Computed values

AuInBi (P63mc) was studied in rev-vdW-DF2, where its DOS near EF (about ±0.2 eV) equals 0.450 states/eV per atom. Within DFT-LDA, a substitutional rhenium impurity at the calcium site (ReCa) in CaGe2O5 (P-1) (site fraction 1/4) is found to have a total spin magnetic moment of the cell of 3.074 μB and a maximum local spin moment of 2.554 μB. MgZn2Cd3S2Se4 (Cm) was studied in r2SCAN meta-GGA, where its electron band mass equals 0.15 m_0. Within r2SCAN+D3(BJ), Hf2ZrS4Se2 (P1) is found to have a unit-cell edge length a of 3.683 Å, a b lattice parameter of 5.997 Å and a unit-cell edge length c of 9.739 Å. A neutral K vacancy in K2LiAs (Cmcm) (32-atom cell) was studied in HSE06 hybrid DFT, where its calculated widest DOS gap near the Fermi level EF equals 0.951 eV, its calculated E_gap (HOMO-LUMO) equals 0.169 eV and its maximum local spin moment equals 0.340 μB. MoNi3 (P63/mmc) was studied in r2SCAN meta-GGA, where its E_f equals 0.01 eV atom⁻¹. A substitutional copper impurity at the iridium site (Cu_Ir) (site 4 of 4) in VIr8Ni2 (P-1) (site fraction 1/24) was studied in r2SCAN meta-GGA, where its substitutional energy equals 0.53 eV. Within AM05, Cd2OSe (I-42d) (remark: doubtful: it includes the strain energy of another functional's geometry) is found to have an E_f of -0.74 eV atom⁻¹. Within PET-OMat-S (machine-learned potential), CoPt2Ni (Pmm2) is found to have an E_f of -0.06 eV atom⁻¹. A sheet of W3Mo2S6Se4 (Cm) (1 layer) was studied in rVV10, where its VBM depth below vacuum equals 5.65 eV. Neutral antisite rhodium on the platinum sublattice (RhPt) in ScRhPtZn (F-43m) (32-atom simulation cell) was studied in DFT (PBEsol) (remark: doubtful), where its DOS near EF (about ±0.4 eV) equals 0.283 states/eV per atom. Within WC, Nb substituting for Ti (15-fold site) in Ti5Si3 (P63/mcm) (10% Nb) is found to have a DOS near EF (about ±0.4 eV) of 0.778 states/eV per atom. bct In was studied in DFT (PBEsol), where its V/N equals 25.5 A^3/atom. Measurements on it find a volume of 26.14 Å³/atom (diffraction). A neutral tin-site vacancy (VSn) in half-Heusler MgPtSn (24-atom simulation cell) was studied in rMS-RPBEl (remark: doubtful), where its DOS near EF (about ±0.4 eV) equals 0.467 states/eV per atom. Pt substituting for Pd in Sr6PdNi (P-31c) (1 in 4) was studied in r2SCAN+rVV10, where its calculated E_gap (HOMO-LUMO) equals 0.000 eV. A neutral nickel-site vacancy (VNi) in CrNi2 (I4/mmm) (27-atom simulation cell) was studied in HSE12, where its DOS near EF (about ±0.4 eV) equals 0.614 states/eV per atom. the Au6GeBi2 (0001) surface (P-3m1) (5.8 Å thick) was studied in SCAN+rVV10 (remark: doubtful), where its DOS near EF (about ±0.2 eV) equals 0.356 states/eV per atom. Within DFT (PBEsol), Ag2ZnSiS2Se2 (P1) is found to have a hole conductivity effective mass (directional harmonic mean) of 0.984 m_0. The (101) surface of Sc3Pt2In (P4/mmm) (12.6 Å film) was studied in HSE06 hybrid DFT, where its electron work function equals 3.76 eV. Within r2SCAN meta-GGA, a neutral barium-site vacancy (VBa) in BaSrAgSb (F-43m) (32-atom simulation cell) is found to have a mean outward relaxation of the nearest neighbours around the defect of 0.059 Å and a largest displacement of a host atom of 0.246 Å. Within DFT (PBEsol), the Ti2Mo5 (0001) surface (R-3m) (12.7 Å thick) is found to have an E_surf of 3.48 J/m². Within HISS+SOC, the LaYSc2O6 (110) surface (Pmn21) (9.3 Å thick) is found to have a calculated band gap Eg of 5.05 eV. The (11-20) surface of SrCuBi (P-6m2) (4.5 Å film) was studied in r2SCAN meta-GGA, where its mean NN distance equals 2.725 Å, its z_max − z_min of the slab's atomic positions equals 2.654 Å and its smallest interatomic separation equals 2.547 Å. Within HISS, RbMnBr3 (P63/mmc) (remark: not the ground state) is found to have an elastic tensor component C11 of 24.96 GPa, an elastic tensor component C12 of 8.86 GPa, an elastic tensor component C13 of 4.55 GPa, an elastic tensor component C33 of 38.70 GPa, an elastic tensor component C44 of -3.02 GPa and a maximum local spin moment of 4.685 μB. In experiments on RbMnBr3 (P63/mmc), the ordered moment is 3.6 μB (CsNiCl3 type, for Mn, extrapolated to 0 K, neutron diffraction). Within DFT (PBEsol), a neutral Ce-on-Fe antisite in CeFeSi (P4/nmm) (24-atom cell) (remark: doubtful: the cells may be in different spin or electronic states, so their differences needn't come from the stated change) is found to have a total spin magnetic moment of the cell of 0.004 μB and a maximum local spin moment of 0.001 μB. Within DFT (PBEsol), SrPb3 (Pm-3m) is found to have a V/N of 30.2 A^3/atom. Experimentally, SrPb3 (P4/mmm) has a volume of 30.84 Å³/atom (diffraction). Within r2SCAN+rVV10, a neutral nitrogen-site vacancy (VN) (site 5 of 6) in Zr2TiNb3N6 (P3m1) (48-atom simulation cell) is found to have a DOS near EF (about ±0.4 eV) of 0.351 states/eV per atom. S substituting for P in CrP (P-6m2) (12.5% S) was studied in v2-sregTM, where its DOS near EF (about ±0.4 eV) equals 0.562 states/eV per atom. the AuNiSb (110) surface (F-43m) (6.4 Å thick) was studied in HSE06 hybrid DFT, where its calculated band gap Eg equals 0.00 eV. the Co2GaGe2 (0001) surface (P-3m1) (18.9 Å thick) was studied in MACE-MPA-0 (machine-learned potential), where its E_surf equals 0.98 J/m². SrRhSn (P4/nmm) was studied in LAK, where its DOS near EF (about ±0.4 eV) equals 0.677 states/eV per atom. Zn substituting for Pt in Sr2PtPd3 (R-3m) (1 in 4) was studied in DFT-LDA, where its DOS near EF (about ±0.4 eV) equals 0.473 states/eV per atom.